First-principles data

crystal & symmetry & system & functional & remark & volume per atom [Å³/atom] & expt. \\
\hline
MoN & P63/mmc & +2.4% uniaxial strain along [1-100] & PET-OMat-S (machine-learned potential) & - & 10.2 & unstrained MoN (P63mc): volume = 10.01 Å³/atom (diffraction) \\
Pt$_{4}$Zr$_{3}$Ge$_{4}$ & Immm, #71 & - & PET-OMat-S (machine-learned potential) & - & 17.5 & - \\
Mn$_{3}$GeTe$_{4}$ & I$\bar{4}$2m, #121 & - & PBEsol & not the ground state & 30.2 & - \\
In2Ga3As2Bi3 & Imm2 & -1.5% biaxial strain in the (001) plane & SevenNet-0 (machine-learned potential) & - & 31.3 & - \\